crystal & symmetry & system & expt. & theory & remark & result \\
\hline
CdInAlO4 & R3m & +1% uniaxial strain along [11-20] & - & DFT (PBEsol) & - & mean transverse strain -0.334 % \\
monoclinic CuLi2O2 & C2/c, No. 15 & - & CuLi2O2 (Immm): saturation moment per atom 0.198 μB (single crystal, in a saturating field, 1.45 K, pulsed-field magnetization to 60 T) & DFT-LDA & doubtful & net magnetic moment 0.1 μB/atom \\